Q: What does M06-HF give for NbIn3O4 in Imm2?
A: The computed energy band gap is 5.97 eV.

Q: What does BEEF-vdW give for Sc2P in P4/nmm?
A: The computed energy band gap is 0.00 eV.

Task: estimate the DFT (r2SCAN) result for sodium lithium sulfate (NaLiSO4) in I-4.
Answer: formation energy per atom -1.99 eV/atom

Q: What does DFT (r2SCAN) give for Mg2SeTe in P4/mmm?
A: The electron effective mass m* is 0.26 m_e.

Q: What does PET-OMAD-S (machine-learned potential) give for AlAgSiS4 in I-4?
A: The elastic constant C44 is 31.22 GPa, the νH is 0.261, the longitudinal sound velocity vl (polycrystalline) is 4.666 km s⁻¹, the speed of sound (shear waves, polycrystal) is 2.654 km s⁻¹ and the elastic Debye temperature θD is 320.5 K.

Task: estimate the DFT (r2SCAN) result for SnMgK2Te4 in I-42m.
Answer: electron effective mass m* 0.40 m_e

Task: estimate the DFT-PBEsol result for zinc metavanadate (ZnV2O6) in C2 (-1.5% biaxial strain in the (100) plane) (remark: without LO-TO splitting).
Answer: highest optical phonon frequency at Γ 957 cm^-1
In the lab, unstrained ZnV2O6 (C2/m) shows a highest zone-centre phonon of 914 cm⁻¹ (powder, Raman).

Task: estimate the hybrid DFT (HSE06) result for TaVP2 in P-3m1.
Answer: cell volume per atom 14.3 A^3/atom